Simulation summary

Si$_5$C$_3$Ge$_2$ [R3m], +1% (0001) biaxial strain, out-of-plane dimension fixed by DFT (PBEsol) -> mean distance to the nearest neighbour 1.998 Å, shortest distance from Ge to its first shell of neighbours 2.304 Å, longest distance from Ge to its first shell of neighbours 2.415 Å
In2Ga2SSe3, sheet, +1.2% biaxial strain in its plane by PET-OMat-S (machine-learned potential) -> energy relative to the unstrained cell 2.204 meV/atom, mean in-plane stress, positive in tension 0.861 N/m
MnCoSn2 [P2/m] by MACE-MPA-0 (machine-learned potential) -> bulk modulus 89 GPa
NbPBr [P$\bar{6}$m2] by PBE+rVV10L (remark: doubtful) -> density of states within about 0.2 eV of the Fermi level 0.398 states/eV per atom
SnK$_2$GeCl$_6$ [Pm] by DFT (LDA) -> energy of formation -1.50 eV per atom
HfSi2N4 [Pm] by DFT (LDA) -> calculated band gap 2.38 eV
Ta [Pm-3n] by DFT (PBE) -> volume 18.7 Å³ per atom [lab value: Ta (P-421m): volume 18.34 Å³/atom (diffraction)]
AlSc$_5$N$_6$ [Cm] by hybrid DFT (HSE06) -> calculated band gap 1.78 eV
AlIn$_2$YO$_6$ [R3], +1.6% [0001] uniaxial strain, lateral dimensions fixed by DFT (PBEsol) -> calculated smallest direct gap 2.372 eV
V3S4 [C2/m] by PBE+rVV10L -> density of states within about 0.2 eV of the Fermi level 0.467 states/eV per atom, spin polarisation near the Fermi level 6.90 %, largest spin moment on one atom 1.557 μB
ordered CdS$_{0.5}$Se$_{0.5}$ [Pmc2$_1$] by PET-OMat-S+D3(BJ) (machine-learned potential) -> volume 26.9 Å³ per atom
SnTiPb$_2$O$_6$ [P4mm], uniaxial [110] strain of -1% by rVV10 -> lattice constant a 3.884 Å, lattice constant c 9.620 Å, density 7.745 g/cm³, mean distance to the nearest neighbour 2.067 Å, shortest distance from Sn to its first shell of neighbours 1.971 Å, longest distance from Sn to its first shell of neighbours 2.075 Å
AlIn$_5$P$_6$ [Cm] by DFT (r2SCAN) -> density 4.400 g/cm³, mean distance to the nearest neighbour 2.489 Å, lattice constant a 17.97 Å, lattice constant b 4.120 Å, lattice constant c 8.244 Å, β of the conventional cell 103.3 °
Ga$_2$SbP$_2$As [Imm2], at the lattice parameters of Ga$_2$AlP$_2$As by DFT (PBEsol) -> density of states within about 0.2 eV of the Fermi level 0.408 states/eV per atom
Heusler FeRu$_2$Si by DFT (PBE) (remark: doubtful) -> density of states within about 0.2 eV of the Fermi level 0.659 states/eV per atom
AlInO$_3$ [R32], biaxial ε$_∥$ = -1.5%, (0001) plane by DFT (PBEsol) -> strain normal to the (0001) plane 1.289 %
LuYSi$_2$O$_7$ [C2], uniaxial [001] strain of +1.6% by DFT (PBE) -> mean electron mass 0.49 electron masses
YLiSe$_2$ [R$\bar{3}$m] by PET-OMat-S (machine-learned potential) -> volume 23.3 Å³ per atom
ordered HgTe$_{0.5}$S$_{0.5}$ [Fmmm], under 4 GPa pressure by optB86b-vdW -> density of states within about 0.2 eV of the Fermi level 0.463 states/eV per atom
CdMgSSe [Pmm2] by DFT (PBEsol) -> density 4.061 g/cm³, mean distance to the nearest neighbour 2.505 Å, lattice constant a 4.166 Å, lattice constant b 4.174 Å, lattice constant c 5.826 Å, mean distance from the Mg site to its 4 nearest neighbours 2.509 Å
SrPbTi2O6 [Fm-3m] by DFT (PBEsol) -> mean electron mass 0.59 electron masses
ordered Hg$_{0.5}$Zn$_{0.5}$O [P3m1] by r2SCAN+rVV10 -> calculated band gap 0.00 eV
AlInAsSb [Pmm2] by GW (G0W0@PBE) -> calculated band gap 0.83 eV
AlTlMg$_2$Cl$_8$ [Cmmm], under 0.5 GPa pressure by DFT (PBEsol) -> mean electron mass 0.55 electron masses